When Tl6TeO6(0001) [R-3] (11.2 Å thin film) is calculated with WC, the calculated smallest direct gap is 1.743 eV.
When a neutral W-on-Te antisite in a sheet of WSeTe (36-atom cell) is calculated with DFT-PBEsol (remark: doubtful), the work function is 4.34 eV.
We ran DFT-r2SCAN on the (010) surface of FeSb2 [Pnnm] (16.1 Å film) (remark: doubtful) and found that its work function is 4.82 eV.
When a nanosheet of Ga3In3S3Te2Se is calculated with DFT-PBEsol, the formation energy is -0.45 eV per atom.
When TiO2(B) [C2/m] is calculated with rigid-ion Morse (force field) (remark: doubtful: it relaxed to a cell whose proportions differ from the given one's by over 8%), the volume is 12.3 Å³ per atom. When TiO2 (P42/mnm) is measured, the volume is 10.40 Å³/atom (diffraction).
We ran DFT-PBEsol on InBNSb [P3m1] and found that its volume is 17.2 Å³ per atom.
We ran DFT (LDA) on the (010) surface of SnGeSb2Te5 [Cm] (12.4 Å film) and found that its ionization energy is 4.66 eV.
When V_O (q = 0) (next to 2 Ge and 2 Mg) in MgGeO3 [R32] (40-atom host supercell, chemical potentials taken from the elemental phases) is calculated with MACE-MPA-0 (machine-learned potential), the formation energy is 4.72 eV.
We ran DFT-PBEsol on TiHfO4 [P21/m] and found that its static dielectric constant is 10.4. When TiHfO4 (alloy, Pbcn) is measured, the static permittivity is 33 (293 K, dielectric measurement at 1 kHz).
We ran DFT-PBEsol on Ni5Pd2CoSi8 [Pm] and found that its density of states within about 0.4 eV of the Fermi level is 0.278 states/eV per atom.
We ran DFT-PBE on a (100) film of MnAlGe (about 10 Å thick, with Fe for the outermost Mn) and found that its calculated band gap is 0.00 eV.
When FeB-type TiSi(010) (5.5 Å thin film) is calculated with DFT-PBE, the surface energy is 1.90 J/m².
When the (100) surface of rutile GeO2 [P42/mnm] (4.4 Å film) is calculated with HSE06@PBE, the calculated band gap is 4.35 eV. In the lab, bulk GeO2 (rutile, P42/mnm) shows a band gap of 4.68 eV.
We ran DFT (LDA) on InScY2N4(100) [I4/mmm] (11.9 Å thin film) and found that its electron affinity is 3.32 eV.
When V_Br (q = 0) (site 3 of 3) in KH2OBr3 [Pc] (supercell of 28 atoms) is calculated with DFT-PBEsol, the net spin moment of the cell is 1 μB and the largest spin moment on one atom is 0.356 μB.
When V_Zr (q = 0) in NbTiZrN3 [Imm2] (supercell of 30 atoms) is calculated with DFT-PBE, the mean outward shift of the defect site's first shell of neighbours is 0.027 Å and the largest shift of a host atom is 0.192 Å.
When alpha-quartz SiO2(0001) [P3221] (9.1 Å thin film) is calculated with DFT-PBEsol, the electron affinity is 4.66 eV. In experiments on SiO2 (phase not stated), the electron affinity is 0.9 eV.
We ran DFT-r2SCAN on Ru2NbTi(110) [Fm-3m] (6.6 Å thin film) and found that its mean distance to the nearest neighbour is 2.634 Å, its distance between the film's outermost nuclei is 4.524 Å and its shortest distance between two atoms is 2.562 Å.
We ran DFT-PBEsol on W3Ta(010) [Cmmm] (9.0 Å thin film) and found that its work function is 4.86 eV.
We ran MACE-MPA-0+D3(BJ) (machine-learned potential) on a nanosheet of Hg2SiO4 [Fddd] (2L) and found that its cleavage energy is 0.70 J/m².
We ran DFT-PBEsol on a nanosheet of Sn2Ti2Te3SSe4 (remark: doubtful: it includes the strain energy of another functional's geometry) and found that its formation energy is -0.56 eV per atom.
When NaCl-type BaSe(110) (13.9 Å thin film) is calculated with DFT-PBE, the ionization energy is 3.87 eV. Measurements on BaSe (cubic, Fm-3m) find an ionisation energy of 4.7 eV (298 K, photoelectric threshold).
We ran DFT-PBEsol on HfGeSi2O8 [Pmmm] (remark: doubtful: it includes the strain energy of another functional's geometry) and found that its formation energy is -2.48 eV per atom.
We ran DFT-PBEsol on N_i (q = 0) in tetragonal WSi2 [I4/mmm] (-1.2% biaxial strain in the (001) plane, 27-atom supercell) and found that its density of states within about 0.4 eV of the Fermi level is 0.152 states/eV per atom.